First-principles data

r2SCAN gives BeTi₂ (space group I4/mcm, no. 140) a mean atomic volume of 14 Å³ per atom. PBEsol predicts that Al₅Ni₃Ta₃Hf (space group Cm, no. 8) has a mean atomic volume of 14 Å³ per atom. r2SCAN predicts that ReBi₂O₆ (space group I4/mmm, no. 139) has a mean atomic volume of 13 Å³ per atom. In experiments on TiC (Fm-3m), the volume is 10.13 Å³/atom (diffraction). r2SCAN predicts that rock-salt titanium(IV) carbide has a mean atomic volume of 10 Å³ per atom. r2SCAN predicts that Ta₅Ti₃C₄ (space group P3m1, no. 156) (without spin polarization) has a mean atomic volume of 14 Å³ per atom. r2SCAN predicts that InTi₃ (space group I4/mmm, no. 139) (without spin polarization) has a mean atomic volume of 18 Å³ per atom. In the lab, MoMgN2 (P63/mmc) shows a volume of 9.68 Å³/atom (298 K, diffraction). r2SCAN gives layered hexagonal MoMgN₂ a mean atomic volume of 10 Å³ per atom. r2SCAN gives Al₃Nb₂Hf₃N (space group P6₃/mcm, no. 193) a mean atomic volume of 17 Å³ per atom.